Computed values

- wurtzite SiGe [P63mc, No. 186]: LDA Hill-averaged shear modulus GH 62.15 GPa, polycrystalline Young's modulus (Hill) 150.2 GPa, energy relative to the Pmc21 phase 20.37 meV atom⁻¹
- Cr2O3 [R-3c], +1% biaxial strain in the (10-10) plane: r2SCAN cell length c 13.80 Å, ρ_calc 5.158 g cm⁻³, ⟨dNN⟩ 1.970 Å, minimum distance from O to its nearest neighbors 1.970 Å, d_max from O to its first coordination shell 2.028 Å, out-of-plane strain ε⊥ for the (10-10) orientation -0.918 %; vs measured: unstrained Cr2O3 (R-3c): a = 4.96, c = 13.584 Å; unstrained Cr2O3 (eskolaite, R-3c): density = 5.21 g/cm³ (298 K)
- trigonal W2SeTe3 [P3m1, No. 156]: LDA atomic volume 22.7 Å^3/atom
- tetragonal CuMgO2 [P4/mmm, No. 123]: PBEsol atomic volume 14.1 Å^3/atom
- monoclinic Li4HgGeO4 [C2/m, No. 12]: PBE near-Fermi-level density of states (DOS, window half-width ≈ 0.2 eV) 0.163 states/eV per atom
- trigonal CuZnO2 [P3m1, No. 156]: MACE-MPA-0 (machine-learned potential) softest optical mode frequency at q = 0 (negative if unstable) 67.86 cm⁻¹
- trigonal WMoS3Se [P3m1, No. 156], -1.5% equibiaxial strain in (0001): GFN1-xTB (tight binding) (remark: doubtful: it relaxed to a cell whose proportions differ from the given one's by over 8%) strain energy 5.201 meV atom⁻¹, avg. in-plane stress (+ = tension) -3.217 GPa
- AlB2-type TiB2 [P6/mmm, No. 191]: PBE atomic volume 8.6 Å^3/atom; vs measured: volume = 8.59 Å³/atom (diffraction)
- trigonal PbMgSSe [P3m1, No. 156]: PBE+D3(BJ) atomic volume 27.1 Å^3/atom
- orthorhombic Sc3TaO7 [Cmmm, No. 65]: MACE-MPA-0+D3(BJ) (machine-learned potential) Hill-averaged shear modulus GH 92.07 GPa, polycrystalline Young's modulus (Hill) 235.8 GPa, Hill-averaged Poisson ratio 0.281, longitudinal sound speed in the polycrystalline material 7.436 km/s, shear sound speed (polycrystalline) 4.107 km/s, elastic-constant Debye temperature TD 597.9 K
- orthorhombic HgGeSe2 [Pmn21, No. 31]: HSE06 (remark: doubtful) calculated band gap 1.06 eV
- hexagonal WMoS4 [P-6m2, No. 187]: PBEsol (remark: doubtful: it includes the strain energy of another functional's geometry) E_form -0.95 eV/atom
- monoclinic Cd2Sc2InGaO8 [C2/m, No. 12], -1% equibiaxial strain in (010): rev-vdW-DF2 calculated band gap 1.74 eV
- hexagonal SiSbAsO7 [P63, No. 173]: PBE harmonic average of the effective mass of holes over crystal directions 3.039 m₀
- rhombohedral In2SiS [R3m, No. 160]: SevenNet-0 (machine-learned potential) atomic volume 28.5 Å^3/atom
- monoclinic SnGe3SeSTe2 [Pm, No. 6]: PBE calculated band gap 0.66 eV